Simulation summary

PBEsol predicts that LiCuSi in #62 has a magnetic moment of 0.0 μ_B/atom.
PBEsol predicts that Ta₃V₂SiC in #227 has an average volume per atom of 14 Å³ per atom.
r2SCAN+rVV10 predicts that La₇AcO₈Te₂Se₂ in #38 has a modulus of elasticity in shear of 35 GPa and a Young's modulus of elasticity of 90 GPa.
r2SCAN+rVV10, for the best-conducting or the mean polarisation gives PbBi₃Te₂ in #164 (remark: above a zero of ε1 at 0.78 eV that is too damped to count) a first plasmon energy Ep (best-conducting or mean polarisation) of 5.73 eV.
r2SCAN+rVV10 gives Zn6As2Se3 in I-4m2 a modulus of elasticity in shear of 32 GPa and a Young's modulus of elasticity of 84 GPa.
r2SCAN gives NdAg₂Zn₂(AsO₄)₃ in #142 a theoretical density of 6.11 g/cm³.
Boltzmann equation in r2SCAN predicts that Na₂In₂Sb₇As in #11 (temperature: 300) has an average κL at 300 K (BTE, r2SCAN) of 0.76 W m⁻¹ K⁻¹, a lowest directional κL at 300 K (r2SCAN, phonon BTE) of 0.37 W m⁻¹ K⁻¹, a κL anisotropy (max/min) at 300 K from the r²SCAN phonon BTE of 4.09, an average relative linewidth ⟨Γ/ω⟩ at 300 K from the r2SCAN phonon Boltzmann equation of 4.72 % and a r2SCAN BTE coherent share of κ_lat at 300 K of 16.51 %.
r2SCAN predicts that AgCr(SeO3)2 in R-3 has a largest atomic magnetic moment of 2.42 Bohr magnetons, a magnetization of 0.00 T and a ferromagnetic stabilization energy relative to the lowest competing magnetic order of -3 meV per magnetic atom.
Experiment gives Mg3As2 (Pn-3m) a volume of 22.70 Å³/atom (diffraction). r2SCAN+rVV10 predicts that magnesium arsenide in #43 has an average volume per atom of 23 Å³ per atom.
r2SCAN+rVV10 predicts that beryllium selenate in #20 has a bulk modulus B0 of 34 GPa.
HSE06 gives LiMgPdSn-type TiFeCoAl a theoretical direct gap Eg^dir of 1.45 eV.
r2SCAN gives TiVO₃ in #148 (temperature: 300) a four-phonon scattering rate of heat-carrying phonons normalized to their total rate at 300 K (Boltzmann equation, r2SCAN functional) of 3.0 % and a thermal-conductivity-weighted median phonon mean free path at 300 K from r2SCAN BTE calculations of 56.9 nm.
Measurements on Mg3(BO3)F3 (P63/m) find a volume of 10.41 Å³/atom (diffraction). r2SCAN+rVV10 predicts that fluoborite (Mg₃(BO₃)F₃) has an average volume per atom of 10 Å³ per atom.
r2SCAN+rVV10 predicts that ordered Zr₀.₅Ti₀.₅Te₂ in #10 has a modulus of elasticity in shear of 20 GPa and a Young's modulus of elasticity of 49 GPa.
r2SCAN predicts that niobium oxyphosphate in #9 has a bulk modulus B0 of 67 GPa.
r2SCAN predicts that cobalt(II) sulfide in #186 (temperature: 300) has a four-phonon scattering rate of heat-carrying phonons normalized to their total rate at 300 K (Boltzmann equation, r2SCAN functional) of 20.0 % and a thermal-conductivity-weighted median phonon mean free path at 300 K from r2SCAN BTE calculations of 217.4 nm.
r2SCAN gives the hafnium oxide(011) surface in #61 a specific surface energy of 1.5 J/m².
Boltzmann equation in r2SCAN, with Si's mass set to 72.6 gives ordered Ge₀.₈₇₅Si₀.₁₂₅O₂ in #71 (temperature: 300, mass of: Si, mass: 72.6) a four-phonon contribution to the total scattering rate of heat-carrying phonons at 300 K with one element's mass modified (BTE, r2SCAN) of 2.9 %, a phonon MFP at 50% κL accumulation at 300 K from the r2SCAN BTE with the atomic mass of one element modified of 85.7 nm, an a-axis lattice thermal conductivity κ_lat at 300 K with mass substitution on one element (r2SCAN, phonon BTE) of 32.28 W m⁻¹ K⁻¹, a b-direction κph at 300 K from the Peierls–Boltzmann equation at the r²SCAN level, with one element assigned a different atomic mass of 30.97 W m⁻¹ K⁻¹ and a c-axis lattice thermal conductivity at 300 K from the Boltzmann transport equation in r2SCAN with the atomic mass of one element altered of 45.43 W m⁻¹ K⁻¹.
As measured, Co3B (Pnma) has a volume of 9.54 Å³/atom (diffraction). r2SCAN gives tricobalt boride in #63 an average volume per atom of 9 Å³ per atom.
r2SCAN gives the Bi₂MoO₆(131) surface in #41 a specific surface energy of 0.6 J/m².
r2SCAN predicts that the (0001) surface of Ba3Ir2O9 in P63/mmc has a VBM depth below vacuum of 4.8 eV.
r2SCAN, at 0 K, by one route gives K₃Bi₃Ti₄V₂O₁₈ in #6 a Ps of 125.4 μC cm⁻².
PBEsol gives X1-lanthanum oxyorthosilicate a theoretical direct gap Eg^dir of 4.63 eV.
PET-OMAD, anharmonic (SCPH), static frequency at 300 K, on a structure that the potential relaxed and DFT didn't gives Sr5As4 in Cmce (temperature: 300) a lowest static optical phonon frequency at Γ (SCPH, ML potential, 300 K) of 44 cm^-1.